Calculated properties

Formula, Symmetry, System, Method, Remark, Cell volume per atom [Å³ per atom], lab value
monoclinic AgCu₂O₄, #10, -, PBEsol, -, 12.1, -
Sn2ZrS3Te3, P3m1, -0.8% uniaxial strain along [11-20], r²SCAN+rVV10, -, 27.4, -
orthorhombic bismuth orthoniobate, #36, -1% uniaxial strain along [100], HSE06, -, 13.9, unstrained BiNbO4 (P-1): volume = 13.55 Å³/atom (diffraction)
HfPtNi2Al4, R3m, -, PBEsol, -, 14.5, -
trigonal PbHg₂Te₃, #164, at 1 GPa, SevenNet-l3i5 (machine-learned potential), -, 30.4, -
triclinic C₆H₆Cl₆FeO₉Ru₂, #2, at 1 GPa, r²SCAN+rVV10, -, 14.6, "C6H6Cl6FeO9Ru2 (P-1) at ambient pressure: volume = 16.04 Å³/atom (120 K, diffraction)"
CoPd2, Pnma, -, PBEsol, -, 13.4, -
TaWAl10, P312, -, PBEsol, -, 15.5, -
monoclinic Mo₂WAl₃O₁₂, #12, -, PBEsol, -, 10.0, -
trigonal Ta₂TiSiC₄, #156, -, PBEsol, -, 12.7, -
orthorhombic TiCo₆Al₅, #65, -, r²SCAN+rVV10, -, 11.4, -
YAuPb, P63/mmc, -, rev-vdW-DF2, doubtful: it relaxed to a cell whose proportions differ from the given one's by over 8%, 24.0, YAuPb (F-43m): volume = 25.39 Å³/atom (diffraction)